{"compound": "ordered Ge₀.₅Si₀.₅O₂", "space_group": "Cmmm", "system": "(010) slab, d_slab = 6.2 Å", "method": "GGA-PBE", "electron affinity [eV]": 5.5}
{"compound": "HgSe (mercury selenide)", "space_group": "P3₂21", "system": "(101̄0) slab, d_slab = 12.4 Å", "method": "HSE06@PBE", "electron affinity [eV]": 4.3}
{"compound": "K₂S₃ (potassium sulfide)", "space_group": "Cmc2₁", "system": "(100) slab, d_slab = 14.7 Å", "method": "GGA-PBE", "electron affinity [eV]": 3.4}
{"compound": "In₂AlSb₃ (indium aluminum antimonide)", "space_group": "P3m1", "system": "(112̄0) slab, d_slab = 9.1 Å", "method": "GGA-PBEsol", "electron affinity [eV]": 4.0}
{"compound": "Si", "space_group": "C2/m", "system": "(001) slab, 14.1 Å thick hydrogen-passivated film", "method": "revPBE", "electron affinity [eV]": 3.9}
{"compound": "NaBiF₄ (sodium bismuth fluoride)", "space_group": "R3̄m", "system": "(112̄0) slab, d_slab = 4.0 Å", "method": "HSE06@PBE", "electron affinity [eV]": 1.9}
{"compound": "ordered Mg₀.₅Zn₀.₅O", "space_group": "Cm", "system": "(010) slab, d_slab = 6.5 Å", "method": "PBE+D3", "electron affinity [eV]": 3.7}
{"compound": "InP (indium phosphide)", "system": "(110) slab, d_slab = 10.5 Å", "measured": "electron affinity 4.4 eV ((110) face, derived from the photoelectric threshold)", "method": "HSE06@PBE", "electron affinity [eV]": 3.9}